DFT results

RuPtGeSi (space group P2_1), (100) face, 9.6 Å thick layer / revPBE / work function φ: 4.31 eV
Ti2Sb (space group I4/mmm), (001) face, 14.8 Å thick layer / DFT (PBE) / electronic DOS in a window of about ±0.2 eV centered on the Fermi energy: 0.951 states/eV per atom
wurtzite GaAs, Sn_Ga defect, sublattice concentration 1/24 / DFT (r2SCAN) / calculated largest E_g near the Fermi energy: 0.981 eV / calculated electronic gap between occupied and empty levels: 0.000 eV [measured: undoped GaAs (zincblende, F-43m): band gap = 1.43 eV]
Ni3TeO6 (space group R3) / DFT (PBEsol) / unit-cell edge length a: 5.068 Å / c-axis lattice parameter: 13.75 Å [measured: a = 5.109, c = 13.767 Å (292 K, diffraction)]
Ta2C (space group Fd-3m), (001) surface, 4.4 Å film / DFT (r2SCAN) / surface energy σ: 2.44 J m-2
ordered Cs0.25Rb0.75H (space group Pm-3m), neutral Rb_i defect, pure-element reservoirs, 32-atom supercell / SCAN (remark: doubtful: it includes the strain energy of another functional's geometry) / defect formation energy: 2.32 eV
YTh3P7Cl (space group Pm), middle pair / DFT (r2SCAN) / closest separation of the Cl atom pair: 3.921 Å
In2MnFeO6 (space group P-6m2), Cl substituting for O (next to 1 Fe and 3 In), 16.7% Cl / SCAN (remark: not the ground state; doubtful) / electronic DOS in a window of about ±0.4 eV centered on the Fermi energy: 0.344 states/eV per atom / spin polarization P close to the Fermi level: -7.99 %
Hf2CN (space group R-3m), (11-20) surface, 4.8 Å film / DFT (PBEsol) / work function φ: 3.58 eV
HfS3 (space group P2_1/m), Sc_Hf defect, 1-in-8 doping, with +1.5% equibiaxial strain parallel to (001) / PBE+D3(BJ) / calculated largest E_g near the Fermi energy: 1.176 eV / calculated electronic gap between occupied and empty levels: 0.000 eV [measured: undoped HfS3 (monoclinic P2_1/m, P21/m): band gap = 2.45 eV (single crystal, UV-VIS absorption)]
ordered In0.5Ga0.5S (space group P-6m2), Cd_In defect, x_Cd = 12.5% / PBE+D3(BJ) / unit-cell edge length a: 3.747 Å / c-axis lattice parameter: 15.45 Å / average bond length at the dopant site (4 nearest neighbors): 2.574 Å / ΔV/V (per-atom volumes): -1.109 %
HgZnS2 (space group R3m), (11-20) surface, 7.9 Å film / HSE06@PBE / calculated lowest direct bandgap: 2.379 eV
InGaAlN3 (space group P2_1) / SevenNet-l3i5 (machine-learned potential) / min. optical phonon freq. at Γ (imag. as negative): 116.5 cm-1
ordered InGa0.5Al0.5O3 (space group P-6m2), neutral Va_In defect, pure-element reservoirs, 30-atom supercell / DFT-LDA (remark: doubtful: it includes the strain energy of another functional's geometry) / defect formation energy: 9.34 eV
ordered In0.5Ga0.5As (space group Cm), (010) face, 10.4 Å thick layer / DFT (PBE) / conduction band minimum below the vacuum level: 3.92 eV
ordered Sn0.5Ge0.5O2 (space group P2_1/c) / revPBE / volume: 11.6 Å³/atom
AlB2-type MgB2 (space group P6/mmm), (11-20) face, 7.6 Å thick layer / vdW-DF-cx / work function φ: 4.27 eV
ZrTiO4 (space group C2/m) / PW91 / calculated lowest direct bandgap: 2.962 eV [measured: ZrTiO4 (alloy, Pbcn): band gap = 3.65 eV (diffuse reflectance at room temperature)]
BiSbI6, sheet / DFT (PBEsol) / conduction band minimum below the vacuum level: 3.92 eV
NiAg (space group Pm-3m), (110) face, 12.7 Å thick layer / DFT (PBEsol) / work function φ: 4.82 eV
In2B2As3P (space group Fmm2) / DFT (PBE) / volume: 20.1 Å³/atom
Ti5NbN6 (space group C2/m), (100) face, 4.5 Å thick layer / DFT (PBE) / work function φ: 2.94 eV
BiSbSeTe2, Si_Sb defect in a sheet, sublattice concentration 1/4 / DFT (PBE) (remark: doubtful: the moment doesn't fit the electron count, so bands are partly filled on this k-mesh) / net spin magnetization integrated over the cell: 0.778 μB / largest single-site spin moment (m_max): 0.113 μB
Ga5Al3N3SbAs4 (space group P3m1) / DFT-LDA / ΔE_f: -0.25 eV per atom
InAlSb2 (space group R3m), neutral Sb vacancy (next to 1 Al and 3 In), 28-atom cell, from the pure elements / PET-OMat-S (machine-learned potential) / defect formation energy: 1.93 eV
CsPbIBr2 (space group P4/mmm) / DFT-LDA / electron effective mass m*: 0.17 m_e
CuGaPCl (space group R3m), (11-20) face, 5.8 Å thick layer / DFT (PBE) / conduction band minimum below the vacuum level: 4.30 eV
RuNi2Al3 (space group Cmmm), (100) surface, 8.1 Å film / DFT (PBEsol) / electronic DOS in a window of about ±0.2 eV centered on the Fermi energy: 0.550 states/eV per atom
HfSSe (space group P3m1), atomically thin sheet, layer count 1 / DFT (r2SCAN) (remark: doubtful) / ionisation energy: 6.00 eV
monoclinic AlNbO4 (space group C2/m), (100) face, 17.5 Å thick layer / SevenNet-0 (machine-learned potential) / surface energy σ: 1.31 J m-2
Hg5ZnSe3Te3 (space group Cm) / AM05 (remark: doubtful: it includes the strain energy of another functional's geometry) / ΔE_f: -0.25 eV per atom
ordered Cs0.5Rb0.5NiCl3 (space group P-6m2) / DFT (PBE) / magnetic moment per atom: 0.40 μB/atom